formula; space group; theory; volume [A^3/atom]; measured
Hf2Ge; P63/mmc; r²SCAN+rVV10; 18.6; -
rock-salt PbSe; Fm-3m; rev-vdW-DF2; 29.3; volume = 28.71 Å³/atom (diffraction)
Na2CrO4 (disodium chromate); Cmcm, orthorhombic; DFT-r2SCAN; 13.4; volume = 13.84 Å³/atom (diffraction)
SrSi4O9; P321; DFT-HSE06; 11.3; -
Ge7Si9; P1; DFT-HSE06; 21.2; -
YSbO4; P4/nbm, tetragonal; DFT-r2SCAN; 12.4; -
SrPd4Si2; Cmmm, orthorhombic; DFT-r2SCAN; 17.4; -
Sc3Si2; P4/mbm; r²SCAN+rVV10; 19.3; -
ZrNbRh6; Fm-3m; DFT-r2SCAN; 14.8; -
Ho2Co3Ga5; Ibam, orthorhombic; DFT-r2SCAN; 16.0; -
Zr4ON3; Cmmm; DFT-r2SCAN; 12.1; -
Tl4MgI6; Im-3m; r²SCAN+rVV10; 43.0; -
NaLiGa2Si4O12; C2; DFT-HSE06; 10.4; -
Sr3Bi2Te2S4; R-3m; r²SCAN+rVV10; 29.5; -
Al6MoO12; R-3, rhombohedral; DFT-r2SCAN; 9.0; -
double perovskite Gd2ZnTiO6; -; DFT-r2SCAN; 11.6; -
MnPt (platinum manganese); P4/mmm, tetragonal; revTPSS; 14.1; volume = 14.66 Å³/atom (diffraction)
infinite-layer SrCuO2; -; r²SCAN+U; 13.2; -
Sc2IrZn; Fm-3m, cubic; DFT-r2SCAN; 17.3; -
Ag2InBSe4; I-4; DFT-r2SCAN; 23.5; -
ZnMnFe4O8; F-43m, cubic; r²SCAN+U; 10.9; -
KTaF6 (potassium hexafluorotantalate(V)); P42/mcm, tetragonal; DFT-r2SCAN; 16.8; -
Na3ScBr6; P21/c; DFT-HSE06; 28.7; Na3ScBr6 (P-31c): volume = 29.78 Å³/atom (diffraction)
Nd5ThSb6; C2/m, monoclinic; r²SCAN+rVV10; 32.4; -
columbite calcium metaniobate; -; DFT-PBEsol; 12.4; volume = 12.41 Å³/atom (diffraction)
Fe9Ga7O24; P1, triclinic; r²SCAN+U; 10.5; -
lithiowodginite (LiTa3O8); -; r²SCANh; 11.4; volume = 11.41 Å³/atom (diffraction)
MgZnS2; Pna21; DFT-HSE06; 21.4; -
ScRh6GeP3; P-6, hexagonal; DFT-r2SCAN; 14.4; -
AgCu2PS4; Pmn21; DFT-r2SCAN; 18.4; -
Ga2V4O11; P-1, triclinic; r²SCAN+U; 10.0; -
Hf4ZrN6; Cmcm; DFT-r2SCAN; 11.9; -